Computed values

Cu₂HgSiTe₂Se₂ (C2, No. 5)
functional: r²SCAN+rVV10
volume: 24.8 Å³/atom

CuZnGaSe3 (C2221)
functional: r²SCAN+rVV10
volume: 21.8 Å³/atom

Bi16Ti15SnO56 (P-1)
functional: DFT (r2SCAN)
volume: 12.8 Å³/atom

AlTe (P3̄m1, No. 164)
functional: r²SCAN+rVV10
volume: 31.4 Å³/atom

Cd2GeSiP4 (I-4)
functional: DFT (r2SCAN)
volume: 21.8 Å³/atom

Ni₄₇PdCu₁₆ (I4/mmm, No. 139)
functional: DFT (r2SCAN)
volume: 10.8 Å³/atom

Bi16Zr7SnO40 (Cm)
functional: r²SCANh
volume: 13.3 Å³/atom

PbCu2SiS4 (P3221)
functional: DFT (r2SCAN)
volume: 20.0 Å³/atom

V₆GaSi (Pm3̄, No. 200)
functional: DFT (r2SCAN)
volume: 13.1 Å³/atom

NdFe₅Ga₇ (Imm2, No. 44)
functional: DFT (r2SCAN)
volume: 14.9 Å³/atom

KInTe₂ (I4/mcm, No. 140), no spin
functional: r²SCAN+rVV10
volume: 33.9 Å³/atom
measured: KInTe2 (I4/mcm): volume 33.78 Å³/atom (296 K, diffraction)

Pd₃Cu₃Ga₂ (P4̄m2, No. 115)
functional: DFT (r2SCAN)
volume: 13.4 Å³/atom

Mn5Co4Al9 (C2/m)
functional: DFT (r2SCAN)
volume: 12.6 Å³/atom

Cu12RhO4(PO4)3 (P1)
functional: DFT (r2SCAN)
volume: 11.4 Å³/atom

Zr₂Ag (I4/mmm, No. 139)
functional: r²SCAN+rVV10
volume: 21.1 Å³/atom
measured: volume 21.08 Å³/atom (diffraction)

Sc2GeS (R-3m)
functional: DFT (r2SCAN)
volume: 19.5 Å³/atom

Ta4NiGa (I422)
functional: DFT (r2SCAN)
volume: 16.1 Å³/atom

Sr₃GaN₃ (P6₃/m, No. 176)
functional: HSEsol
volume: 18.6 Å³/atom
measured: volume 19.25 Å³/atom (235 K, diffraction)

YFe₁₀Si₂ (C2/m, No. 12)
functional: DFT (r2SCAN)
volume: 12.9 Å³/atom

RuAsTe (P2₁/c, No. 14)
functional: DFT (r2SCAN)
volume: 19.9 Å³/atom

SmGaTe₂ (R3̄m, No. 166)
functional: DFT (r2SCAN)
volume: 32.3 Å³/atom

Sc₄GeTe₄ (R3̄m, No. 166)
functional: DFT (r2SCAN)
volume: 27.9 Å³/atom

ZrNbN₂ (R3̄m, No. 166)
functional: DFT (r2SCAN)
volume: 11.4 Å³/atom

Cu₁₆Fe₈Si₇PSe₃₂ (C2, No. 5)
functional: DFT (r2SCAN)
volume: 21.1 Å³/atom